First-principles data

| formula | symmetry | system | theory | calculated energy gap [eV] | measured |
|---|---|---|---|---|---|
| GeBi$_2$Te$_4$ | R$\bar{3}$m, #166 | - | HSE03 | 0.7 | band gap 0.2 eV |
| β-Si$_3$N$_4$ (0001) surface | - | 4.4 Å film | r2SCAN | 1.7 | bulk Si3N4 (amorphous): band gap 5.0 eV (approximate value) |
| ordered Sn$_{0.5}$Ge$_{0.5}$ScSbS$_4$ | C222, #21 | - | PBE | 0.2 | - |
| BaZrAl4Si2Ge2 | P2/m | - | r2SCAN | 0.0 | - |
| TiSi | - | (110) film, about 7 Å thick | PBE | 0.0 | - |
| ScAlBr$_5$Cl | P1, #1 | - | GW (G0W0@PBE) | 4.2 | - |
| ordered ZnS$_{0.5}$Se$_{0.5}$ | Pmc2$_1$, #26 | - | PBEsol | 1.6 | - |
| ordered Sn$_{0.5}$Si$_{0.5}$ (100) surface | I$\bar{4}$m2, #119 | 16.1 Å film | PBE | 0.0 | - |